Formula	Space group	Method	Result	experiment
hexagonal Bi2Ge2Te5	-	r²SCAN+rVV10	DOS effective mass m_d* of the conduction band 1.2 m_e; conduction-band effective DOS at room temperature 3.2e+19 cm^-3; energy separation to the next conduction band 0.00 eV; hole effective mass 0.22 m_e; m_dh* 0.33 m_e; hole effective density of states (Nv) at room temperature 4.8e+18 cm^-3	-
CoSc2O4	Fd-3m	r²SCAN+U	conduction-band effective mass 5.60 m_e	-
DyFe3(BO3)4	#152	r²SCAN+U	n(O 2p) per atom summed over filled states 5.0; VBM-referenced center of mass of the occupied O 2p partial DOS -3.15 eV	-
InGaSn2S5	#36	r²SCAN+rVV10 shifted to the HSE06 gap	calculated absorption edge offset above E_g 0.77 eV; absorption threshold for vertical transitions at α = 10 μm⁻¹ 2.31 eV; α at 589 nm (direct transitions only) 2.2 per μm; ideal solar cell efficiency for a 0.5 μm thick absorber with direct absorption only 15.1 %	-
BaZrN2	#122	HSE06	calculated minimum direct band gap 3.14 eV; calculated band gap including spin-orbit coupling 3.08 eV	BaZrN2 (P4/nmm): smallest direct gap 1.99 eV (298 K, diffuse reflectance), band gap 1.97 eV (polycrystal, optical absorption edge)
CsPdCl3	#72	r²SCAN with spin–orbit coupling	valence-band spin splitting 0.00 meV; VB spin-splitting coefficient α 0.00 eV Å; conduction-electron spin splitting 0.00 meV; conduction-band spin-splitting coefficient α 0.00 eV Å	-
Cs3Pm2AcTe6	#12	r²SCAN+rVV10	conduction-band effective mass 0.49 m_e	-
PuGa3	P63/mmc	r2SCAN	Pu-site μ_spin magnitude (incl. SOC) 4.76 μ_B	-
Hf3Mn2Rh	#123	r2SCAN	⟨q_Bader⟩(Hf) 1.28 e; ⟨q_Bader⟩(Mn) -1.15 e; ⟨q_Bader⟩(Rh) -1.54 e	-
Nb4Ge2C	#55	r2SCAN	volume-specific absorption cross-section σ_abs/V of a small sphere in H₂O (400–700 nm) 11 μm²/μm³; volume-specific absorption cross-section σ_abs/V of a small sphere in H₂O (700–1350 nm) 4.6 μm²/μm³	-
FrRb2At3	#164	r²SCAN+rVV10	⟨q_Bader⟩(Fr) 0.79 e; ⟨q_Bader⟩(Rb) 0.81 e; ⟨q_Bader⟩(At) -0.80 e	-
TaFeSi	#11	r2SCAN	mean atomic volume 14 Å^3/atom	-
CaIrSn	#189	r2SCAN	⟨q_Bader⟩(Ca) 1.37 e; ⟨q_Bader⟩(Ir) -1.60 e; ⟨q_Bader⟩(Sn) 0.23 e	-
Cs3Rb3VI8	R-3m	r²SCAN+U+rVV10	nearest-neighbour V–I distance 2.94 angstrom; nearest-neighbour Rb–I distance 3.59 angstrom; nearest-neighbour Cs–I distance 3.76 angstrom	-
C12H8Br2N4Ni	#58	r²SCAN+rVV10	nearest-neighbour C–H distance 1.08 angstrom; nearest-neighbour C–N distance 1.16 angstrom; shortest C–C distance 1.38 angstrom; nearest-neighbour Ni–N distance 2.08 angstrom; nearest-neighbour Ni–Br distance 2.57 angstrom	-
Tl3CuMn2Cl9	#12	HSE06	calculated minimum direct band gap 1.53 eV; calculated band gap including spin-orbit coupling 1.53 eV	-